Calculated properties

[r2SCAN+rVV10] Ga5P3As2 (space group Cm): theoretical energy band gap = 1.6 eV; vs measured: GaAs0.4P0.6 (alloy, F-43m): band gap 2.1 eV (300 K)
[LDA] Li₄ClI₃ (space group P3m1): theoretical energy band gap = 4.2 eV
[rSCAN] Fe₇CoPdNi₅ (space group P4mm), -1.5% biaxial strain in the (001) plane: theoretical energy band gap = 0.0 eV
[GFN1-xTB (tight binding)] TaNbW2S8 (space group P1), -3% biaxial strain in the (100) plane: theoretical energy band gap = 0.0 eV
[HSE06@PBE] Cs₂PbSnI₆ (space group P4/mmm): theoretical energy band gap = 1.3 eV; vs measured: Cs2PbSnI6 (alloy, Pnma): band gap 1.35 eV (film, optical absorption onset)
[LDA] Ti₅SiC₆ (space group P31m): theoretical energy band gap = 0.0 eV
[HSE] BaCaTi2O6 (space group Pm): theoretical energy band gap = 3.5 eV
[HSE06@PBE] Mg₂Cd₃Zn₃O₈ (space group P3m1), +2.4% biaxial strain in the (11-20) plane: theoretical energy band gap = 1.6 eV
[r2SCAN+D3(BJ)] tetragonal barium titanium oxide (space group P4mm), +2.4% biaxial strain in the (100) plane: theoretical energy band gap = 2.2 eV; vs measured: unstrained BaTiO3 (tetragonal, P4mm): band gap 3.2 eV
[PBE0] yttrium(III) oxide (space group P3̄m1), on the lattice of La2O3: theoretical energy band gap = 5.7 eV; vs measured: unstrained Y2O3 (Ia-3): band gap 5.6 eV (approximate value)
[r2SCAN+rVV10] scheelite-type sodium lanthanum double tungstate (space group I4̄), +3% uniaxial strain along [001]: theoretical energy band gap = 4.4 eV; vs measured: unstrained NaLaW2O8 (I41/a): optical gap 4.07 eV (powder, UV absorption spectroscopy)
[GW (G0W0@PBE)] Al₂AsP (space group R3m): theoretical energy band gap = 2.1 eV
[GGA-PBEsol] Mo6SnS8 (space group R-3), +1.6% biaxial strain in the (10-10) plane: theoretical energy band gap = 0.0 eV; vs measured: unstrained Mo6SnS8 (Chevrel phase, rhombohedral, R-3): band gap 0 eV (a metal, no gap)
[PBE+D3(BJ)] WMoS₂Se₂ (space group P3m1), -0.75% biaxial strain in the (0001) plane: theoretical energy band gap = 0.6 eV; vs measured: WMoS2Se2 (alloy, P63/mmc): optical gap 1.74 eV (nanostructure, UV-Vis absorbance)
[HSE] BiTaTe₄ (space group Pmn2₁), +1.6% biaxial strain in the (001) plane: theoretical energy band gap = 0.0 eV
[HSE] KO₄Cl (space group F4̄3m): theoretical energy band gap = 6.9 eV; vs measured: KO4Cl (Pnma): band gap 6.0 eV (approximate value)
[LDA] Pb₂HfTiO₆ (space group R3m): theoretical energy band gap = 2.5 eV
[optB88-vdW] ZrTa₂N₃ (space group I4/mmm): theoretical energy band gap = 0.0 eV
[r²SCAN] VWN (space group Cm): theoretical energy band gap = 0.0 eV
[GGA-PBEsol] NbCrGe (space group P6̄2m), +3% uniaxial strain along [0001]: theoretical energy band gap = 0.0 eV
[GGA-PBE] InAlPSb (space group R3m), -1% biaxial strain in the (0001) plane: theoretical energy band gap = 0.0 eV
[HSE06@PBE] alpha-aluminum trifluoride (space group R3̄c): theoretical energy band gap = 9.9 eV; vs measured: band gap 11.0 eV (approximate value)
[HSE] Cs₂LiGaCl₆ (space group R3̄m): theoretical energy band gap = 4.6 eV
[PBE+D3(BJ)] Ga4SeS3 (space group P3m1), +1.2% biaxial strain in the (0001) plane: theoretical energy band gap = 1.1 eV
[GGA-PBEsol] Pb₂TiSnO₆ (space group P4/mmm), at 5 GPa: theoretical energy band gap = 1.8 eV
[revTPSS] Fe2CoNi (space group P4mm): theoretical energy band gap = 0.0 eV
[r2SCAN+rVV10] WSeTe (space group P6̄m2): theoretical energy band gap = 0.8 eV
[HSE] SnSi5 (space group Amm2), on the lattice of GeSi5: theoretical energy band gap = 0.0 eV
[HSE] RbMg2AsSe (space group I-4m2): theoretical energy band gap = 1.3 eV
[AM05] L12 TiPt₃ (space group Pm3̄m), +2.4% biaxial strain in the (001) plane, other dimensions held: theoretical energy band gap = 0.0 eV
[r²SCAN] K2TaNbSe6 (space group Fm-3m), at 4 GPa: theoretical energy band gap = 0.0 eV
[WC] scandium mononitride (space group Fm3̄m), on the lattice of TiN: theoretical energy band gap = 0.0 eV; vs measured: unstrained ScN (Fm-3m): band gap 0.9 eV